Simulation summary

Mn3Ca2O8 (space group C2/m) by derived from a Pourbaix diagram (r2SCAN+rVV10, with tabulated energies of ions and oxides) -> largest driving force per Mn atom to decompose in water at pH 14 from 0.6 to 1.5 V 0.52 eV
Mn2NiTl2O6 (space group R-3) by derived from a Pourbaix diagram (r2SCAN+rVV10, with tabulated energies of ions and oxides) -> largest driving force per Mn atom to decompose in water at pH 14 from 0.6 to 1.5 V 2.20 eV
MnMgO3 ilmenite by derived from a Pourbaix diagram (r2SCAN+U, with tabulated energies of ions and oxides) -> largest driving force per Mn atom to decompose in water at pH 14 from 0.6 to 1.5 V 0.54 eV
4H-MnSrO3 by derived from a Pourbaix diagram (r2SCAN+U, with tabulated energies of ions and oxides) -> largest driving force per Mn atom to decompose in water at pH 14 from 0.6 to 1.5 V 0.69 eV
LaCu3Mn4O12 (space group Im-3) by derived from a Pourbaix diagram (r2SCAN, with tabulated energies of ions and oxides) -> largest driving force per Mn atom to decompose in water at pH 14 from 0.6 to 1.5 V 0.72 eV